DFT results

When tetragonal ordered In$_{0.875}$Al$_{0.125}$As in P$\bar{4}$2m is calculated with PET-OMat-S (machine-learned potential), the volume per atom is 28.8 Å³ per atom. When trigonal Ti$_3$Mo$_3$Al$_2$C$_4$ in P3m1 (at 10 GPa) is calculated with PET-OMat-S (machine-learned potential), the volume per atom is 11.9 Å³ per atom. We ran LDA on Ge2SbS2I3 in Cmcm (at 2 GPa) and found that its calculated VBM–CBM gap is 0.59 eV. We ran MACE-MPA-0 (machine-learned potential) on trigonal Co$_2$Cu in P$\bar{3}$m1 (+2% biaxial strain in the (0001) plane) and found that its volume per atom is 11.6 Å³ per atom. When hexagonal NbMnFe$_4$ in P$\bar{6}$m2 is calculated with PBE, the N(E) within ~0.4 eV of E$_F$ is 1.054 states/eV per atom, the electron spin polarization in an energy window around E$_F$ is 2.30 % and the largest on-site spin moment is 3.297 μ_B. When tetragonal WIrO$_4$ in P$\bar{4}$2$_1$m is calculated with revTPSS (remark: doubtful: it includes the strain energy of another functional's geometry), the enthalpy of formation is -1.21 eV atom⁻¹. When HgZnSe2 in R3m is calculated with Stillinger-Weber (force field), the elastic modulus C$_{44}$ is 17.48 GPa, the Hill-averaged Poisson ratio is 0.331, the polycrystalline P-wave velocity is 3.572 km s⁻¹, the v$_t$ (polycrystal) is 1.796 km s⁻¹ and the Debye temperature from elastic constants is 204.3 K. We ran PBE+D3(BJ) on rhombohedral BiInSb$_2$Te$_6$ in R3m (at 0.5 GPa) and found that its dilatation ΔV/V is -1.255 %. We ran PBE on monoclinic LiScAs$_2$O$_7$ in C2 (-2.4% uniaxial strain along [100]) (remark: doubtful) and found that its harmonic mean of the directional hole effective masses is 1.786 m_0. We ran PBEsol on rock-salt MgS in Fm-3m and found that its cell length a is 5.180 Å, its ρ is 2.694 g/cc, its ⟨d$_{NN}$⟩ is 2.590 Å and its shortest distance between magnesium and a neighbouring atom is 2.590 Å. As measured, it has a = 5.2 Å (298 K, X-ray powder diffraction) and a density of 2.68 g/cm³ (pycnometry). We ran BLYP on CoFe2Ni in P4/mmm and found that its calculated VBM–CBM gap is 0.00 eV. We ran PET-OMAD-S (machine-learned potential) on orthorhombic LiGaS$_2$ in Pmmm (on the lattice of LiAlS2) (remark: without LO-TO splitting) and found that its top zone-centre optical mode is 352 1/cm. When HfO2 in Pca21 (-1.2% biaxial strain in the (001) plane) is calculated with PBEsol, the cell length a is 5.142 Å, the unit-cell edge length b is 4.938 Å, the length of lattice vector c is 5.062 Å, the ρ is 10.88 g/cc, the ⟨d$_{NN}$⟩ is 2.044 Å and the shortest center-to-vertex distance in the Hf coordination polyhedron is 2.014 Å. Experiment gives unstrained HfO2 (tetragonal, P42/nmc) a density of 10 g/cm³. When rutile WO$_2$ is calculated with PET-MAD-S 1.6 (machine-learned potential), the volume per atom is 11.0 Å³ per atom. Measurements on WO2 (P21/c) find a volume of 11.09 Å³/atom (diffraction). When ZrTiS4 in P21/m is calculated with LDA, the enthalpy of formation is -1.60 eV atom⁻¹. We ran LDA (VWN)+SOC on cubic V$_2$MoRu in Fm$\bar{3}$m (at 1.5 GPa) and found that its N(E) within ~0.2 eV of E$_F$ is 0.553 states/eV per atom. We ran PBE on tetragonal Sr$_2$RuNbO$_6$ in I4/m and found that its cell length a is 5.642 Å, its length of lattice vector c is 8.046 Å, its ρ is 6.032 g/cc and its ⟨d$_{NN}$⟩ is 2.131 Å. We ran PBE+D3 on monoclinic K$_3$Na$_3$Cu$_6$As$_4$ in Cm (-0.75% biaxial strain in the (001) plane) and found that its harmonic mean of the directional hole effective masses is 0.451 m_0. When CuPt-ordered Ga$_{0.5}$Al$_{0.5}$As in R3m (-3% uniaxial strain along [1-100]) is calculated with PBE+D3(BJ), the calculated direct band gap is 0.810 eV. We ran PET-OMat-S+D3(BJ) (machine-learned potential) on wurtzite GaN in P6$_3$mc (+0.75% biaxial strain in the (0001) plane) and found that its volume per atom is 11.7 Å³ per atom. Measurements on unstrained GaN (P63mc) find a volume of 11.52 Å³/atom (diffraction). When orthorhombic FeRhPtAl in Pmmm is calculated with LAK, the magnetic moment is 1.01 Bohr magnetons per atom. We ran PBE+U on an ultrathin sheet of CuNiO$_4$ (+3% biaxial strain in its plane) and found that its magnetic moment is 0.19 Bohr magnetons per atom. We ran r2SCAN on tetragonal AlTaO$_4$ in P$\bar{4}$m2 (at 4 GPa) (remark: doubtful) and found that its harmonic mean of the directional hole effective masses is 1.051 m_0. When tetragonal Sr$_3$Hf$_2$O$_7$ in I4/mmm (on the lattice of Sr3Ti2O7) is calculated with r2SCAN (remark: doubtful), the harmonic mean of the directional hole effective masses is 0.749 m_0. We ran PET-MAD-S 1.6 (machine-learned potential) on HfTa2VSi4 in Pmm2 (remark: doubtful: it relaxed to a cell whose proportions differ from the given one's by over 8%; without LO-TO splitting) and found that its top zone-centre optical mode is 416 1/cm. When trigonal SnSSe in P$\bar{3}$m1 (on the lattice of MoSSe) is calculated with PBE+D3(BJ), the density of states at the Fermi level is 0.505 states/eV per atom, the elastic modulus C$_{11}$ is 107.3 GPa, the elastic modulus C$_{12}$ is 42.38 GPa, the elastic modulus C$_{13}$ is 75.05 GPa, the elastic modulus C$_{33}$ is 132.1 GPa and the elastic modulus C$_{44}$ is -6.37 GPa. We ran GFN1-xTB (tight binding) on 6H-SiC in P63mc (+4.5% biaxial strain in the (0001) plane) and found that its volume per atom is 12.1 Å³ per atom. When unstrained SiC (6-layer polytype, P63mc) is measured, the volume is 10.36 Å³/atom (diffraction). When tetragonal CoNiSi$_4$ in P4/mmm (-1.2% biaxial strain in the (001) plane) is calculated with MS2, the N(E) within ~0.2 eV of E$_F$ is 0.174 states/eV per atom. We ran PBE on YNbO4 in Cmmm (remark: without LO-TO splitting) and found that its top zone-centre optical mode is 763 1/cm. When YNbO4 (M fergusonite (monoclinic), C2/c) is measured, the highest zone-centre phonon is 832 cm⁻¹ (Raman-active modes only, Raman spectroscopy). We ran PBE+U on orthorhombic La$_2$FeO$_4$ in Cmce and found that its volume per atom is 14.5 Å³ per atom. When RuPtPd2Si4 in Pm is calculated with PBE, the average of the 6 shortest interatomic distances from the Ru site is 2.459 Å. We ran HSE06 on Na4CuPdF8 in P-1 (-1.6% biaxial strain in the (100) plane) and found that its magnetic moment is 0.07 Bohr magnetons per atom.